First-principles data

Q: What does DFT-PBE give for NbTaLiAgO6 (space group R3) (-2% uniaxial strain along [0001])?
A: The volume per atom is 11.9 Å^3/atom.

Task: estimate the DFT-PBEsol result for CdCsI2Br (space group C2).
Answer: volume per atom 37.5 Å^3/atom

Task: estimate the PBE+D3(BJ) result for PbSiAs2 (space group R3m).
Answer: volume per atom 28.3 Å^3/atom

Q: What does revTPSS give for TiSi3Ge4 (space group P-43m)?
A: The volume per atom is 22.6 Å^3/atom.

Q: What does DFT-r2SCAN give for AlTaO4 (aluminum orthotantalate) (space group P1) (Cm order with 62% unlike pairs)?
A: The volume per atom is 12.4 Å^3/atom.
In experiments on AlTaO4 (C2/m), the volume is 11.73 Å³/atom (diffraction).

Q: What does SevenNet-l3i5 (machine-learned potential) give for Al2InSc2N5 (space group Immm) (at 6 GPa)?
A: The volume per atom is 10.5 Å^3/atom.

Task: estimate the RPBE result for Ge4S2SeTe (space group Cm) (remark: doubtful: it relaxed to a cell whose proportions differ from the given one's by over 8%).
Answer: volume per atom 25.8 Å^3/atom

Task: estimate the DFT-PBE result for MnNaK2F6 (space group I4/mmm) (+1.2% biaxial strain in the (001) plane).
Answer: volume per atom 15.5 Å^3/atom

Q: What does PET-MAD-S 1.6 (machine-learned potential) give for PbCsBr2Cl (space group P4/mmm) (-1% biaxial strain in the (110) plane)?
A: The volume per atom is 39.7 Å^3/atom.

Task: estimate the DFT-PBEsol result for Ta2CaSrO6 (space group Amm2).
Answer: volume per atom 12.0 Å^3/atom

Task: estimate the DFT-r2SCAN result for ordered W0.5Mo0.5O3 (space group P4mm).
Answer: volume per atom 14.0 Å^3/atom

Q: What does rigid-ion Morse (force field) give for GeSi2O6 (space group C2) (-1% uniaxial strain along [001])?
A: The volume per atom is 13.6 Å^3/atom.